Simulation summary

AgAuSn (I4mm) | SevenNet-0 (machine-learned potential) | volume: 20.6 Å³/atom
CsNaLiTaS4 (I-4), at 3 GPa | r²SCAN+D3(BJ)+SOC | volume: 24.7 Å³/atom
pseudocubic Si3P4 (P-43m), +0.75% biaxial strain parallel to (110) | DFT-r2SCAN | volume: 18.9 Å³/atom
B3 BeS, -1% biaxial strain parallel to (110) | DFT-PBEsol | volume: 13.9 Å³/atom
SnPbHgO2Cl2 (Cm) | DFT-PBEsol | volume: 21.2 Å³/atom
Ag3Si2 (R-3m) | r²SCAN+SOC | volume: 16.3 Å³/atom
Sr3GeO (Imma) | DFT-r2SCAN | volume: 25.7 Å³/atom [observed: Sr3GeO (Pnma): volume 25.73 Å³/atom (diffraction)]
In3AlN2As2 (C2) | DFT-HSE06 | volume: 19.3 Å³/atom
MgZnO2 (R3m), +3.6% biaxial strain in the (10-10) plane | DFT (LDA) | volume: 11.9 Å³/atom
ScPdCdZn (F-43m) | LAK | volume: 18.5 Å³/atom
HfNbC2 (P4/mmm) | DFT (LDA) | volume: 11.3 Å³/atom
ZrSe (P4/nmm) | r²SCAN+D3(BJ) | volume: 20.2 Å³/atom